TiSiO4 (space group Cmmm), +1.6% uniaxial strain along [100] by PBE => lowest Γ-point phonon frequency excluding acoustic modes (imaginary reported as negative) -109.8 cm^-1
TiTaNbN3 (space group Imm2) by PET-OMat-S (machine-learned potential) => V/N 10.5 Å3/atom
orthorhombic CuBa2Tl2O6 (space group Cmce), -0.8% equibiaxial strain in (001) by PBE => maximum distance from Tl to its first-shell neighbors 2.083 Å
Ge3C (space group P2/m), -1.2% biaxial strain in the (001) plane by SevenNet-l3i5 (machine-learned potential) (remark: doubtful: it relaxed to a cell whose proportions differ from the given one's by over 8%) => V/N 18.5 Å3/atom
h-MgO by PBEsol => lowest Γ-point phonon frequency excluding acoustic modes (imaginary reported as negative) 290.5 cm^-1, mean clamped-ion dielectric constant 2.997; vs experiment: MgO (rocksalt, Fm-3m): electronic permittivity 2.95 (single crystal, 295 K, infrared reflectance)
Ga6As2PSb3 (space group P31m) by PBE => formation energy -0.21 eV atom⁻¹
Hg6CoTi10 (space group P-31m) by PBE => cell length a 8.286 Å, lattice parameter c 5.221 Å
ordered Sn0.5Si0.5O2 (space group Cc) by B3LYP => calculated energy gap 5.08 eV
ZrSiC2 (space group R3m), +2.4% equibiaxial strain in (0001) by PBEsol => cell length a 3.363 Å, lattice parameter c 16.65 Å, ρ_calc 4.380 g/cm^3, mean nearest-neighbour distance 1.982 Å, smallest first-neighbour distance of carbon 1.890 Å, maximum distance from C to its first-shell neighbors 2.127 Å
Cs2Ni3P2I2 (space group Fmm2), at 1 GPa by LDA => harmonic mean of the directional hole effective masses 2.911 mₑ
PbSi5 (space group P3m1) by PBEsol => formation energy 0.24 eV atom⁻¹
HfZrS2Se2 (space group Pm) by LDA => lowest Γ-point phonon frequency excluding acoustic modes (imaginary reported as negative) 66.95 cm^-1